Compound  Space group  Case  Method  Volume [Å³/atom]  lab value
L12 Ni3Fe  Pm-3m  -1.2% biaxial strain in the (001) plane  HSE06  11  unstrained Ni3Fe (Pm-3m): volume 11.14 Å³/atom (diffraction)
BaPbTi2O6  Pmm2  -  r2SCAN  13  -
Cl2 Cs2 I2 Sn1  I4/mmm  (100) in-plane biaxial strain of -0.8%  r2SCAN  42  -
chalcopyrite ZnGeSb2  -  -  LDA  27  -
D03 Mg3Y  -  -  PBEsol  24  -
La1 Na2 S3 Sc1 Se1  Pm  -  WC  23  -
Al1 Cu4 Rh1  P4/mmm  -  PET-OMAD-S (machine-learned potential)  12  -
SnGe  P3m1  -  HSE06  29  -
Mg1 O5 Ti2  Cmcm  -  PET-OMAD-S (machine-learned potential)  13  volume 11.37 Å³/atom (diffraction)
Al2 As2 Ga1 P1  I-4m2  -  r2SCAN  22  -
Br1 Cl1 Li2  P-4m2  under an applied pressure of 0.5 GPa  SevenNet-0 (machine-learned potential)  23  -
C3 Si2 W1  Imm2  -  r2SCAN  11  -